Simulation summary

Crystal & Space group & Case & Theory & Remark & Result & experimental value \\
\hline
In3GaP2As2 & Cm & under biaxial strain of +1.6% in the (010) plane, other dimensions fixed & MACE-MPA-0 (machine-learned potential) & - & energy relative to the unstrained cell 5.905 meV/atom; mean in-plane stress, positive in tension 2.145 GPa & - \\
In2TaNbP4I4 & - & 2D sheet & HSE06@PBE & - & calculated band gap 0.8 eV & - \\
CuFeRh2F12 & P-1 & - & r2SCAN meta-GGA & - & net moment 0.4 μB/atom & - \\
PbSnS2 & P21/m & - & DFT-LDA & doubtful: it includes the strain energy of another functional's geometry & energy relative to the Pmc21 order 13.56 meV/atom & - \\
YGaN2 & P4/mmm & - & PET-MAD-S 1.6 (machine-learned potential) & - & shear modulus (Hill average) 119.4 GPa; Young's modulus (Hill average) 292.9 GPa; elastic constant C11 348.9 GPa; elastic constant C12 89.45 GPa; elastic constant C13 96.32 GPa; elastic constant C33 346.0 GPa & - \\
In & I-43d & - & DFT-LDA & - & calculated band gap 0.0 eV & In (I4/mmm): band gap = 0 eV (a metal, no gap) \\
ordered Ta0.5Nb0.5P & Imm2 & 17% unlike-species pairs, Imm2 ordering & DFT (PBEsol) & - & volume 16 Å³/atom & - \\
CuPt-ordered Ga0.5Al0.5As & - & +1.2% (0001) biaxial strain & DFT (PBE) & - & lattice constant a 4.109 Å; lattice constant c 19.77 Å; density 4.248 g/cm³; mean distance to the nearest neighbour 2.489 Å; shortest distance from Ga to its first shell of neighbours 2.495 Å; longest distance from Ga to its first shell of neighbours 2.510 Å & - \\